Simulation summary

compound & system & theory & mean atomic volume [Å³ per atom] & measured \\
\hline
rhombohedral graphite (C) & -0.8% biaxial strain in the (0001) plane & SCAN+rVV10 & 8.6 & unstrained C (R-3m): volume = 8.74 Å³/atom (diffraction) \\